Crystal	Space group	experiment	Functional	Result
half-Heusler LiBeAs	-	LiBeAs (ZrSiS type, P4/nmm): density 3.41 g/cm³ (single crystal)	hybrid DFT (HSE06)	calculated direct gap E_g^dir 3.65 eV; volumetric mass density 3.77 g/cm³; energy relative to competing phases 61 meV per atom
RbAg4Cl5	I-4	-	hybrid DFT (HSE06)	calculated direct gap E_g^dir 3.17 eV; volumetric mass density 3.76 g/cm³; energy relative to competing phases 18 meV per atom
PbZnOF2	Cmcm	-	hybrid DFT (HSE06)	calculated direct gap E_g^dir 4.03 eV
BaSrH2Cl2	P4/nmm	-	hybrid DFT (HSE06)	calculated direct gap E_g^dir 4.70 eV; volumetric mass density 3.82 g/cm³; energy relative to competing phases 11 meV per atom
CrTaO4	I41md	CrTaO4 (alloy, P42/mnm): band gap 2.82 eV (UV-vis diffuse reflectance)	DFT (r2SCAN)	calculated direct gap E_g^dir 2.26 eV
Hg4CdO5	C2	-	HSE06+D3	calculated direct gap E_g^dir 1.69 eV
K2FeSiO4	I-4	-	r2SCAN+U	calculated direct gap E_g^dir 2.34 eV
Ba3SrF8	I4/mmm	-	PBE0	calculated direct gap E_g^dir 9.58 eV; volumetric mass density 4.75 g/cm³; energy relative to competing phases 10 meV per atom
LiNbO3-type LiOsO3	R3c	-	DFT (r2SCAN)	calculated direct gap E_g^dir 0.88 eV
spinel MgAl2S4	-	MgAl2S4 (Pnma): band gap 4.14 eV (single crystal, 300 K, optical energy gap)	DFT (PBE)	calculated direct gap E_g^dir 2.57 eV
Li4TlI5	I4/m	-	hybrid DFT (HSE06)	calculated direct gap E_g^dir 3.51 eV
RbZnIn2P3	P4_2/mmc	-	hybrid DFT (HSE06)	calculated direct gap E_g^dir 1.17 eV
NaGaO2	Fd-3m	-	DFT (r2SCAN)	calculated direct gap E_g^dir 3.83 eV
chalcopyrite MnSiP2	-	-	hybrid DFT (HSE06)	calculated direct gap E_g^dir 2.31 eV
MgCdTe2	P-4m2	-	hybrid DFT (HSE06)	calculated direct gap E_g^dir 2.28 eV; volumetric mass density 4.68 g/cm³; energy relative to competing phases 3 meV per atom
SrLu2O4	Cmcm	-	hybrid DFT (HSE06)	calculated direct gap E_g^dir 4.82 eV